compound & symmetry & system & experiment & theory & remark & result \\
\hline
CaMgZnAl & F-43m & at 3 GPa & - & r²SCAN & - & average DOS within approximately ±0.2 eV of the Fermi level 0.267 states/eV per atom; ⟨vF⟩ 10.13 10⁵ m/s \\
AlBaO₈Sb₂ & P3̄m1 & - & - & MACE-MPA-0 (machine-learned potential) & doubtful: the cell is unstable against strain in DFT & stiffness matrix element C11 148.5 GPa; stiffness matrix element C12 81.94 GPa; stiffness matrix element C13 31.65 GPa; stiffness matrix element C33 91.42 GPa; stiffness matrix element C44 -11.49 GPa \\
hexagonal diamond tin & - & - & Sn (I41/amd): volume = 27.05 Å³/atom (diffraction) & WC & - & mean atomic volume 35.5 Å^3/atom \\
Ca₄LaY₃Zn₄ intermetallic & Cm & - & - & GGA-PBEsol & doubtful: it relaxed to a cell whose proportions differ from the given one's by over 8% & bulk elastic modulus 36 GPa \\
Hf₂NbMo₃ intermetallic & R3̄m & - & - & LDA & - & mean atomic volume 17.6 Å^3/atom \\
scheelite lutetium niobate & - & - & - & LDA & - & computed E_gap 3.79 eV \\
NaCl2 & I4/mmm & - & - & mBEEF & - & formation enthalpy -1.40 eV per atom \\
Ti₂Ru₃Al intermetallic & P4/mmm & - & - & GGA-PBEsol & - & average DOS within approximately ±0.2 eV of the Fermi level 0.437 states/eV per atom \\
SrMg2N2 & P-3m1 & - & - & GGA-PBEsol & - & bulk elastic modulus 100 GPa \\
scandium hafnium telluride Sc₂HfTe₄ & Cmmm & +2% biaxial strain in the (001) plane, other dimensions held & - & GGA-PBEsol & - & lowest ω_opt(Γ) (< 0 if imaginary) 16.63 1/cm \\
NbSi2C3 & Imm2 & - & - & GGA-PBEsol & - & average DOS within approximately ±0.2 eV of the Fermi level 0.398 states/eV per atom; G_Hill 85.26 GPa; Young's modulus (Voigt–Reuss–Hill average) 224.7 GPa; Poisson's ratio (Voigt–Reuss–Hill average) 0.318; vL (polycrystal) 8.463 km/s; transverse elastic wave velocity in the polycrystal 4.372 km/s \\
InAl2Sb3 & Imm2 & - & - & PET-OMAD-S (machine-learned potential) & - & G_Hill 24.29 GPa; Young's modulus (Voigt–Reuss–Hill average) 61.85 GPa; Poisson's ratio (Voigt–Reuss–Hill average) 0.273; calculated Vickers hardness (empirical relation) 3.668 GPa; vL (polycrystal) 4.026 km/s; transverse elastic wave velocity in the polycrystal 2.249 km/s \\